First-principles data

* PbSi$_{4}$ in R3m, #160: DFT (PBEsol) calculated band gap 0.00 eV
* Hf3SnO8 in P-4m2: hybrid DFT (HSE06) calculated band gap 4.09 eV
* ordered MgGe$_{0.5}$Si$_{0.5}$O$_{3}$ in R3, #146: DFT (PBE) calculated band gap 4.89 eV
* wurtzite AsGa, applied [11$\bar{2}$0]–[1$\bar{1}$00] shear of +4.5%: DFT (PBEsol) calculated band gap 0.22 eV [lab value: unstrained AsGa (zincblende, F-43m): band gap = 1.42 eV (300 K, spectroscopic ellipsometry)]
* C$_{2}$TaTiVW in Pm, #6: DFT (r2SCAN) calculated band gap 0.00 eV
* AlH$_{6}$La in R$\bar{3}$m, #166, biaxial ε$_{∥}$ = -0.5%, (0001) plane: hybrid DFT (HSE06) calculated band gap 3.48 eV
* ordered MgS$_{0.5}$Se$_{0.5}$ in F$\bar{4}$3m, #216: mBJ calculated band gap 4.25 eV
* ordered ScIn$_{0.5}$Ga$_{0.5}$O$_{3}$ in R3, #146, uniaxial [11$\bar{2}$0] strain of -1.5%: DFT (PBE) calculated band gap 3.15 eV
* Si$_{11}$Sn in Cm, #8: DFT (PBEsol) (remark: doubtful: the gap is so narrow that the bands may be crossed or inverted) calculated band gap 0.12 eV
* N$_{3}$Ti$_{2}$Zr in C2/m, #12, +2.4% equibiaxial strain in (010), other strain components zero: DFT (r2SCAN) calculated band gap 0.00 eV
* As$_{2}$Ni$_{2}$Sr in I4/mmm, #139, +3% equibiaxial strain in (001), other strain components zero: DFT (PBE) calculated band gap 0.00 eV [lab value: unstrained As2Ni2Sr (I4/mmm): band gap = 0 eV (a metal, no gap)]
* GeIn$_{2}$O$_{7}$Si in Cm, #8, biaxial ε$_{∥}$ = +2.4%, (001) plane: HSE06@PBE calculated band gap 4.02 eV